Calculated properties

| Crystal | Space group | Case | Functional | Remark | Result | lab value |
|---|---|---|---|---|---|---|
| In₄BiSb₂Se | I4̄2m, No. 121 | - | HSE06 hybrid DFT | - | density of states within about 0.4 eV of the Fermi level 0.249 states/eV per atom; highest zone-centre vibration of the computed cell 167.5 cm⁻¹ | - |
| SrCuSeF | P4/nmm, No. 129 | - | HISS | - | calculated smallest direct gap 2.954 eV | SrCuSeF (P4/nmm): optical gap = 2.8 eV (at an unstated temperature, by optical transmission, on a film) |
| Ba3NiO4 | R-3c | - | HSE06 hybrid DFT | - | lowest optical phonon at the zone centre (negative if imaginary) -753.7 cm⁻¹ | - |
| LaHfNbO6 | P-31c | +1% biaxial strain in the (0001) plane | r2SCAN meta-GGA | - | static dielectric constant 31 | - |
| NiAs-type magnesium selenide | P6₃/mmc, No. 194 | - | AFQMC | - | cohesive energy 3.597 eV/atom | MgSe (phase not stated): cohesive energy = 662 kJ/mol (heats of formation) |
| Zr₂N₂S | I4/mmm, No. 139 | - | r2SCAN meta-GGA | doubtful | volume 21 Å³/atom | Zr2N2S (P-3m1): volume = 14.43 Å³/atom (diffraction) |
| ScZr₄Mg | Cmmm, No. 65 | - | HSE06 hybrid DFT | without LO-TO splitting | highest zone-center phonon 248 cm-1 | - |
| Ni₃AgAu₂In₆ | R3̄, No. 148 | biaxially strained by +4.5% in the (0001) plane | DFT (PBEsol) | - | density of states within about 0.4 eV of the Fermi level 0.488 states/eV per atom; energy relative to the unstrained cell 35.15 meV/atom; mean in-plane stress, positive in tension 5.956 GPa | - |
| BaCaCd₂Ag₂ | P3̄m1, No. 164 | - | r2SCAN meta-GGA | - | density 6.092 g/cm³; mean distance to the nearest neighbour 3.063 Å; lattice constant a 4.936 Å; lattice constant c 7.984 Å; mean distance from the Cd site to its 10 nearest neighbours 3.265 Å | - |
| TaAu₃Zn₂ | P4/mmm, No. 123 | lattice fixed to that of TaCu₃Zn₂ | r2SCAN meta-GGA | - | resistivity from phonons at 300 K (in the basal plane) 4.968 μΩ cm; resistivity from phonons at 300 K (along c) 9.947 μΩ cm; electron-phonon coupling constant λ 0.280; electrons' mean free path at 300 K 17.04 nm | - |
| PtRhCu₆ | P4/mmm, No. 123 | - | DFT-LDA | - | calculated band gap 0.0 eV | - |
| Nb₄Cu | C2/m, No. 12 | - | r2SCAN meta-GGA | - | density 8.544 g/cm³; mean distance to the nearest neighbour 2.680 Å; lattice constant a 13.46 Å; lattice constant b 4.725 Å; lattice constant c 2.680 Å; β of the conventional cell 97.24 ° | - |
| MnNi₇ | Fm3̄m, No. 225 | - | MACE-MPA-0 (machine-learned potential) | - | shear modulus (Hill average) 95.82 GPa; Young's modulus (Hill average) 247.6 GPa; elastic constant C11 280.3 GPa; elastic constant C12 157.0 GPa; elastic constant C44 128.8 GPa; Poisson's ratio (Hill average) 0.292 | - |
| KNa₂ZnH₅ | Immm, No. 71 | - | r2SCAN meta-GGA | - | longest distance from K to its first shell of neighbours 2.890 Å | - |
| nickel nitride | P6̄m2, No. 187 | - | DFT (PBEsol) | - | lowest optical phonon at the zone centre (negative if imaginary) 107.7 cm⁻¹ | - |
| RbSrMgIn | F-43m | on the lattice of BaSrMgIn | r2SCAN+rVV10 | - | density of states within about 0.2 eV of the Fermi level 0.889 states/eV per atom; mean Fermi velocity 4.299 10⁵ m/s | - |
| Mg₂MoO₅ | Cmcm, No. 63 | - | HSEsol | - | highest zone-centre vibration of the computed cell 899.2 cm⁻¹ | - |
| CsKNaLiTe₂ | Pmm2, No. 25 | - | DFT (PBEsol) | - | volume 35 Å³/atom | - |
| Ru2TaNbN4 | P3m1 | on the lattice of Ti2TaNbN4 | v2-sregTM | - | calculated band gap 0.0 eV | - |
| orthorhombic LaYO3 | Pnma | at 9 GPa | r2SCAN+D3(BJ)-ATM | - | volume 14 Å³/atom | - |
| Ag3In | P-6m2 | - | r2SCAN meta-GGA | - | elastic constant C33 134.7 GPa; elastic constant C44 28.41 GPa; Poisson's ratio (Hill average) 0.377; longitudinal speed of sound in a polycrystal 3.433 km/s; transverse speed of sound in a polycrystal 1.527 km/s; elastic Debye temperature 192.8 K | - |
| PbZn₃S₃Te | P3m1, No. 156 | lattice fixed to that of HgZn₃S₃Te | HSE06 hybrid DFT | - | calculated smallest direct gap 1.770 eV | - |
| 2H-tin disulfide | - | -2% uniaxial deformation along [11̄00] | HSE06+D3(BJ) | - | calculated band gap 2.2 eV | unstrained SnS2 (P-3m1): band gap = 2.28 eV (single crystal, XPS and inverse photoemission) |
| BaPt3B2 | P6/mmm | - | r2SCAN meta-GGA | - | formation energy -0.4 eV/atom | - |